Calculated properties

crystal, symmetry, system, expt., method, cell volume per atom [Å³/atom]
monoclinic Bi₂Se₃, P2₁/m, "biaxial ε_∥ = -4.5%, (100) plane", unstrained Bi2Se3 (R-3m): volume 28.38 Å³/atom (diffraction), DFT-HSE06, 31.7
stannite Cu₂CdGeTe₄, -, -, -, DFT (LDA), 27.1
antiperovskite Sr₃SnO, -, "biaxial ε_∥ = +2.4%, (001) plane", -, MACE-MPA-0 (machine-learned potential), 28.4
HfZr3Ga4, Cm, -, -, DFT-HSE06, 19.1
V₂GaC MAX phase, -, "biaxial ε_∥ = +3%, (0001) plane", -, SevenNet-0 (machine-learned potential), 12.3
RhIrAl2, Fm-3m, -, -, DFT-PBEsol, 13.3
V2S5, C2/c, -, -, PET-OMat-S (machine-learned potential), 18.1
trigonal NaLiTa₂S₄, P-3m1, -, -, optB88-vdW, 16.9